Computed values

Crystal & Space group & System & Theory & Remark & V/N [Å³ per atom] & measured \\
\hline
Al4P2NSb & Pmm2 & - & PET-OMAD-S (machine-learned potential) & - & 18.8 & - \\
PtNiTe2 & P-3m1 & uniaxial [1-100] strain of -1.5% & DFT-PBE & - & 20.3 & - \\
Ba2HfPbO6 & P4/mmm & -0.75% biaxial strain parallel to (001) & DFT-PBEsol & - & 14.7 & - \\
ZnSnO3 & R32 & R3 symmetry before relaxation & SevenNet-l3i5 (machine-learned potential) & - & 11.9 & - \\
Sn3Se2Te & P-3m1 & - & WC & - & 28.5 & - \\
ordered Hf0.5Zr0.5In3 & I4mm & - & PET-OMat-S (machine-learned potential) & - & 22.9 & - \\
Ba3ZrTi2O9 & P4mm & - & DFT-PBEsol & - & 13.3 & - \\
CaCu5-type LaNi5 & - & at 8 gigapascals & DFT-PBEsol & - & 13.1 & LaNi5 (P6/mmm) at ambient pressure: volume 14.42 Å³/atom (diffraction) \\
CrWB2 & Amm2 & -1.2% biaxial strain parallel to (100) & DFT-PBEsol & - & 9.2 & - \\
FePt & Pm-3m & - & PET-OMat-S (machine-learned potential) & not the ground state & 14.2 & FePt (P4/mmm): volume 13.80 Å³/atom (diffraction) \\
rock-salt YAs & Fm-3m & - & CHGNet 0.3.0 (machine-learned potential) & - & 24.8 & volume 24.21 Å³/atom (diffraction) \\
CdGa2SnSb4 & Cm & - & PET-OMAD-S (machine-learned potential) & - & 31.3 & - \\
B2 AuMg & Pm-3m & - & revPBE+D3(BJ) & - & 16.6 & volume 17.31 Å³/atom (diffraction) \\
In2GaAlO6 & Cm & - & MACE-MPA-0+D3(BJ) (machine-learned potential) & - & 11.8 & - \\
CuSbOSe & R3m & at 4 gigapascals & PBE+D4 & - & 17.9 & - \\
ordered Al2Se1.5Te1.5 & P2/m & - & PBE+D3(BJ) & - & 23.7 & - \\
TiO & P63/mmc & - & DFT-PBEsol & - & 9.4 & TiO (Fm-3m): volume 9.89 Å³/atom (diffraction) \\
PbCl2-type BaI2 & - & - & PBE+D3(BJ) & - & 41.3 & volume 42.18 Å³/atom (diffraction) \\
In4GaPAs4 & I4mm & +0.75% biaxial strain in the (001) plane & DFT-PBE & - & 22.8 & - \\
Sn2CO6 & C2 & - & DFT-PBEsol & - & 11.8 & - \\
FePd & R-3m & - & SevenNet-l3i5 (machine-learned potential) & - & 14.1 & - \\
ordered Sc0.5In0.5N & P4/mmm & uniaxial [110] strain of +2.4% & DFT-PBE & - & 12.4 & - \\
AuAg2CuIn12 & Pmm2 & at 1 gigapascals & PET-MAD-S 1.6 (machine-learned potential) & - & 23.8 & - \\
W2Ni & Fm-3m & - & DFT (LDA) & - & 15.2 & - \\
CdI2-type PtSe2 & - & -3% biaxial strain parallel to (0001) & DFT (LDA) & - & 18.9 & unstrained PtSe2 (P-3m1): volume 20.18 Å³/atom (diffraction) \\
Ge2Bi2Te5 & Cm & uniaxial [010] strain of -3% & DFT-PBEsol & - & 30.6 & - \\
ordered Sn0.5Ge0.5N & I-42d & - & DFT-PBE & - & 15.1 & - \\
NiAs-type PtSn & P63/mmc & - & PET-OMAD-S (machine-learned potential) & - & 20.0 & volume 19.91 Å³/atom (diffraction) \\
LiCrRu2 & Fm-3m & - & PET-MAD-S 1.6 (machine-learned potential) & - & 12.2 & - \\
ilmenite-type LiAsO3 & R-3 & -1.6% biaxial strain in the (0001) plane & DFT-PBEsol & - & 9.4 & unstrained LiAsO3 (R-3): volume 9.48 Å³/atom (diffraction) \\
HfV2H4 & I41/a & +2% biaxial strain parallel to (100) & DFT-PBE & - & 8.4 & - \\
KCdI3 & Pm-3m & at 4 gigapascals & CHGNet 0.3.0 (machine-learned potential) & - & 37.2 & - \\